First-principles data

lutetium tantalate (Cmc21, orthorhombic) by OFR2 (remark: doubtful: it includes the strain energy of another functional's geometry) → E_form -3.23 eV/atom
Cu2SiCl6 (R3, rhombohedral) by DFT (LDA) (remark: doubtful) → directionally averaged hole effective mass (harmonic mean) 2.776 m₀
BaAuCuGe2 (I-4m2, tetragonal) by DFT-r2SCAN → volume 21.5 Å³ per atom
zinc-blende beryllium sulfide (F-43m, cubic), +2% uniaxial strain along [001] by HSE06+BSE → electron–hole binding energy of the lowest direct excitonic state 0.340 eV, photon energy of the first optically allowed exciton resonance 6.284 eV, index of refraction n at a wavelength of 589 nm accounting for electron-hole attraction 2.501
HfTaZn2 (P4/mmm) by DFT-PBEsol → bulk modulus B0 144 GPa
MgSc2Te4 (R-3m, rhombohedral) by PET-MAD-S 1.6+D3(BJ) (machine-learned potential) → volume 28.8 Å³ per atom
NbReMo2Se8 (Pmm2, orthorhombic) by DFT (LDA) → DOS near EF (about ±0.4 eV) 0.441 states/eV per atom
hafnium diselenide (Pbca, orthorhombic) by DD-r2SCANH → computed bandgap energy 1.59 eV; vs experiment: HfSe2 (P-3m1): band gap 1.31 eV (20 K, transmittance and thermoreflectance)
ScNb2Mn3 (P4/mmm, tetragonal), at 4 GPa by DFT-HSE06 (remark: doubtful: the cells may be in different spin or electronic states, so their differences needn't come from the stated change) → total magnetic moment per atom 1.12 μB per atom
Cs3Ag3P2 (R-3m, rhombohedral) by DFT (LDA) → E_form -0.35 eV/atom
MnP-type rhodium monoarsenide by HISS+SOC → volume 15.1 Å³ per atom; vs experiment: volume 15.09 Å³/atom (diffraction)
3R-TaSe2 (R3m) by rVV10 (remark: without LO-TO splitting) → maximum zone-center phonon frequency (no LO-TO splitting) 237 1/cm
TiZn5Sb (P4/mmm, tetragonal) by DFT-HSE06 → computed bandgap energy 0.00 eV
ordered Cd0.25Hg0.75S0.75Se0.25 (R3m, rhombohedral) by DFT-r2SCAN → volume 26.7 Å³ per atom
RbAgZnS2 (C2/c) by DFT-HSE06 → computed bandgap energy 2.20 eV; vs experiment: RbAgZnS2 (alloy, I4/mmm): band gap 2.05 eV (UV-vis diffuse reflectance)
Al6P3AsSb2 (P3m1) by GAM → volume 24.2 Å³ per atom